Calculated properties

DFT-PBE gives ordered Ba0.5Sr0.5Hf0.5Ti0.5O3 (F-43m, #216) a volume per atom of 14 Å³/atom.
PET-OMAD-S (machine-learned potential) predicts that HfTa3C4 (Pm-3m, #221) has a volume per atom of 11 Å³/atom.
PET-OMat-S (machine-learned potential) predicts that Al8BC5 (R-3m) (+1.6% uniaxial strain along [0001]) has a volume per atom of 12 Å³/atom.
PBE+U predicts that Ba4FeTaO8 (Cmmm, #65) has a volume per atom of 16 Å³/atom.
DFT-r2SCAN gives IrCuAl6 (P-6m2) (at 2.5 GPa) a volume per atom of 15 Å³/atom.
DFT-PBEsol predicts that TeSe (P4/mmm, #123) ([110] axis strained uniaxially by -2.25%) has a volume per atom of 26 Å³/atom.
DFT-PBE gives PtSiCSn (P3m1, #156) (external pressure of 9 GPa) a volume per atom of 16 Å³/atom.
DFT-r2SCAN predicts that Ba3HfSn2O9 (P4/mmm, #123) has a volume per atom of 14 Å³/atom.
PET-OMat-S (machine-learned potential) gives Ba2CuMoSe6 (I4/m, #87) a volume per atom of 27 Å³/atom.
As measured, HCl (Cmc21) at ambient pressure has a volume of 19.77 Å³/atom (diffraction). rev-vdW-DF2 predicts that HCl (hydrogen chloride) (I4mm, #107) (external pressure of 4 GPa) has a volume per atom of 15 Å³/atom.
PET-OMAD-S (machine-learned potential) gives ZnGaAlO4 (Imma, #74) (biaxially strained by +1% in the (001) plane) a volume per atom of 10 Å³/atom.
AM05 predicts that TiSiC2 (R3m, #160) has a volume per atom of 12 Å³/atom.
PET-OMat-S (machine-learned potential) gives Ta2Nb3MoC6 (P3m1) (-2% biaxial strain in the (11-20) plane) a volume per atom of 11 Å³/atom.
DFT-r2SCAN predicts that ordered Ta1.5Nb1.5VN4 (P3m1, #156) ([11-20] axis strained uniaxially by -1%) has a volume per atom of 10 Å³/atom.
DFT-PBEsol gives KLaTi2O6 (Amm2) (+1% biaxial strain in the (001) plane) a volume per atom of 12 Å³/atom.
PET-OMAD-S (machine-learned potential) predicts that γ-titanium monohydride (P4_2/mmc, #131) (biaxially strained by -1.5% in the (001) plane) has a volume per atom of 10 Å³/atom.
DFT-r2SCAN gives CsLi3S2 (P-3m1) (-1% biaxial strain in the (0001) plane) a volume per atom of 32 Å³/atom.
Experiment gives Cu (Fm-3m) at ambient pressure a volume of 11.81 Å³/atom (diffraction). DFT-PBE predicts that hcp Cu (P63/mmc) (at 9 GPa) has a volume per atom of 11 Å³/atom.
Experiment gives InS (Pnnm) a volume of 23.29 Å³/atom (diffraction). DFT (LDA) gives InS (indium monosulfide) (P6_3/mmc, #194) a volume per atom of 25 Å³/atom.
GFN1-xTB (tight binding) gives Al4As3Bi (P3m1) a volume per atom of 25 Å³/atom.
SevenNet-0 (machine-learned potential) gives Ta2O4S (C2/m) a volume per atom of 21 Å³/atom.
As measured, unstrained AuMg (Pm-3m) has a volume of 17.48 Å³/atom (diffraction). revPBE+D3(BJ) gives B2 AuMg ([001] axis strained uniaxially by +3.6%) a volume per atom of 17 Å³/atom.
DFT (LDA) predicts that cubic spinel germanium nitride (biaxially strained by +2% in the (111) plane) has a volume per atom of 10 Å³/atom.
Measurements on InSb (F-43m) find a volume of 33.98 Å³/atom (diffraction). DFT-PBEsol predicts that indium antimonide-I has a volume per atom of 35 Å³/atom.